{"formula": "SrMg₃PbN₄", "sg": "P1", "case": "Cm ordered phase, 36% dissimilar pairs", "xc": "r²SCAN", "remark": "doubtful: a label or description may not fit the structure that was computed", "theoretical Eg [eV]": 0.72}
{"formula": "Bi₃SbTe₃", "sg": "P2₁/m", "case": "lattice fixed to that of Bi₃SbSe₃", "xc": "HSE", "theoretical Eg [eV]": 0.31}
{"formula": "TlCdCrF₆", "sg": "P312", "xc": "PBEsol+DMFT", "theoretical Eg [eV]": 3.19}
{"formula": "Ca₂SnI₆", "sg": "R-3m", "xc": "PBE0", "theoretical Eg [eV]": 3.37}
{"formula": "CuAu₂Sn₄", "sg": "R-3m", "xc": "HSE12s", "theoretical Eg [eV]": 0.00}
{"formula": "AgAlO2", "sg": "P63/mmc", "case": "+4.5% shear strain between [0001] and [11-20]", "xc": "GGA-PBEsol", "theoretical Eg [eV]": 1.52, "experimental value": "unstrained AgAlO2 (Pna21): band gap 2.95 eV (powder)"}
{"formula": "Mg3HfTi2Ag6", "sg": "Cmmm", "xc": "HISS", "theoretical Eg [eV]": 0.00}
{"formula": "ScNiC₂", "sg": "Amm2", "xc": "HSE", "theoretical Eg [eV]": 0.00}
{"formula": "FeB-type titanium monosilicide", "case": "shear strain of +4.5% between the [001] and [010] directions", "xc": "HSE", "theoretical Eg [eV]": 0.00, "experimental value": "unstrained TiSi (Pnma): band gap 0 eV (metallic, no gap)"}
{"formula": "Ti₃SbO₂", "sg": "P-3m1", "case": "at p = 12 GPa", "xc": "HISS", "theoretical Eg [eV]": 0.00}
{"formula": "C₁₆H₄Cl₄N₄", "sg": "P-1", "xc": "HSE06+D3(BJ)", "theoretical Eg [eV]": 2.28}
{"formula": "MgGeTeO₆", "sg": "P312", "case": "lattice fixed to that of CdGeTeO₆", "xc": "DFT-LDA", "theoretical Eg [eV]": 2.31}
{"formula": "CaFe₄Sb₁₂", "sg": "Im-3", "case": "ferromagnetic (110) planes stacked antiferromagnetically", "xc": "GGA-PBEsol", "theoretical Eg [eV]": 0.00, "experimental value": "CaFe4Sb12 (filled skutterudite, Im-3): band gap 0 eV (a metal, no gap)"}
{"formula": "Cu2ZnSnS4", "sg": "Pmn21", "xc": "r²SCAN", "theoretical Eg [eV]": 0.39}
{"formula": "Sn9Ge3Si8", "sg": "C2", "xc": "HSE", "theoretical Eg [eV]": 0.44}
{"formula": "CaGaAlSe₂TeS", "sg": "P1", "xc": "TPSSh", "theoretical Eg [eV]": 2.86}